GGA-PBEsol gives the trigonal ordered Cd0.25Zn0.75O (11-20) surface (space group P3m1) (6.6 Å film) an electron affinity of 4.89 eV.

GGA-PBEsol predicts that the rhombohedral GeTe (11-20) surface (8.5 Å film) has an ionization energy of 4.75 eV.

GGA-PBEsol predicts that beta-Si3N4 has a volume of 10.5 Å³/atom. In experiments on it, the volume is 10.42 Å³/atom (diffraction).

PBE+D3(BJ) predicts that Zn substituting for Au in AuBr (space group P42/ncm) (under -1.6% of biaxial strain in the (001) plane, 1 in 16) has a substitution energy of -0.01 eV.

GGA-PBE gives neutral antisite Ge on the Ti sublattice in monoclinic ordered TiSi0.5Ge0.5 (space group P2/m) (under +1.5% of biaxial strain in the (001) plane (on the ordered crystal's own axes), 24-atom cell) a density of states within about 0.4 eV of the Fermi level of 0.612 states/eV per atom.

r²SCAN predicts that the monoclinic Al5GaSb6 (010) surface (space group Cm) (6.6 Å film) has a calculated band gap of 0.28 eV.

LDA gives Ga incorporated on the Si sublattice in tetragonal HfNi2Si2 (space group I4/mmm) (1 in 10) a density of states within about 0.4 eV of the Fermi level of 0.555 states/eV per atom.

GGA-PBEsol gives trigonal Ga2InAsSb2 (space group P3m1) a lattice constant a of 4.315 Å and a lattice constant c of 10.63 Å.

r2SCAN+D3(BJ) predicts that a neutral N monovacancy (next to 2 Ge and 1 Si) in hexagonal ordered Ge1.5Si1.5N4 (space group P-6) (28-atom cell) has a calculated widest gap near the Fermi level of 1.175 eV and a calculated gap between filled and empty levels of 0.000 eV.

GGA-PBEsol gives the monoclinic IrCo6 (100) surface (space group C2/m) (4.1 Å film) a density of states within about 0.2 eV of the Fermi level of 1.050 states/eV per atom, a spin polarisation near the Fermi level of -55.02 % and a largest spin moment on one atom of 1.733 μB.

GGA-PBE gives the hexagonal NbMoCN (11-20) surface (space group P63mc) (7.3 Å film) a mean distance to the nearest neighbour of 2.107 Å, a distance between the film's outermost nuclei of 5.691 Å and a shortest distance between two atoms of 1.995 Å.

AM05 gives the (10-10) surface of NbMo2 (space group P-3m1) (13.1 Å film) (remark: doubtful: the cells may differ in a second way, such as a distortion that only some of them made, so their differences needn't come from the stated change) a work function of 3.75 eV.